First-principles data

CuNbMo14 [Cmmm], at 4 GPa
functional: PBEsol
cell volume per atom: 15 A^3/atom

U2Mn3Si [P63/mmc]
functional: PBEsol
remark: doubtful
cell volume per atom: 14 A^3/atom

Al4SiC4 [P63mc], -3% biaxial strain in the (0001) plane
functional: PET-OMAD-S+D3(BJ) (machine-learned potential)
cell volume per atom: 10 A^3/atom
observed: unstrained Al4SiC4 (P63mc): volume = 11.20 Å³/atom (298 K, diffraction)

Hf2NbTe6 [C2/m]
functional: rev-vdW-DF2
cell volume per atom: 30 A^3/atom